CoCu2 (P-3m1, No. 164)
functional: r²SCAN
lattice parameter along the a axis: 2.488 angstrom
cell length c: 6.302 angstrom
ρ: 9.140 g/cc
average nearest-neighbor distance: 2.488 angstrom
average distance from Co to its 12 nearest neighbors: 2.517 angstrom

RuIr3 (Pmmm)
functional: r²SCAN
lattice parameter along the a axis: 2.705 angstrom
cell parameter along the b axis: 3.830 angstrom
cell length c: 5.412 angstrom
ρ: 20.07 g/cc
average nearest-neighbor distance: 2.689 angstrom

C5Si3 (Amm2, No. 38)
functional: r²SCAN
volume per atom: 9.8 Å³/atom

SrSnSSe (Pmm2, No. 25)
functional: PET-OMAD-S (machine-learned potential)
remark: without LO-TO splitting
highest optical phonon frequency at Γ: 211 cm^-1

ScNi (R-3m, No. 166)
functional: GGA-PBEsol
volume per atom: 15.2 Å³/atom
expt.: ScNi (Pm-3m): volume = 15.94 Å³/atom (diffraction)

C2H3HgClN (P2_1/m, No. 11)
functional: r²SCAN
remark: doubtful: it includes the strain energy of another functional's geometry
formation energy: 0.02 eV/atom

YIr (P6_3/mmc, No. 194)
functional: GGA-PBEsol
density of electronic states g(E) within roughly 0.2 eV on either side of the Fermi level: 0.992 states/eV per atom
average band velocity magnitude at EF: 3.656 10⁵ m/s
GH: 39.54 GPa
E_Hill: 106.7 GPa
elastic stiffness coefficient c11: 150.5 GPa
elastic stiffness coefficient c12: 73.41 GPa

Li2InAlS4 (I-42m)
functional: r²SCAN
electron effective mass: 0.30 m0

Mo4W5 (P-3m1), +1.5% shear strain between [1-100] and [0001]
functional: HISS+SOC
calculated electronic band gap: 0.00 eV

ZrNiAuAl (P-6m2, No. 187)
functional: SevenNet-0 (machine-learned potential)
elastic stiffness coefficient c44: 32.22 GPa
Poisson's ratio (Voigt–Reuss–Hill average): 0.399
polycrystalline longitudinal sound velocity: 4.523 km/s
S-wave velocity of the polycrystalline material: 1.854 km/s
θD from the mean sound velocity: 243.5 K

ordered Cs0.5Rb0.5H2N (Pm, No. 6), (001)-plane biaxial strain: +3%, cell clamped out of plane
functional: r²SCAN
average high-frequency dielectric constant: 2.590
static refractive index n(0) averaged over directions: 1.609

ZnIn2SnSb4 (I-42m, No. 121)
functional: LDA
volume per atom: 31.9 Å³/atom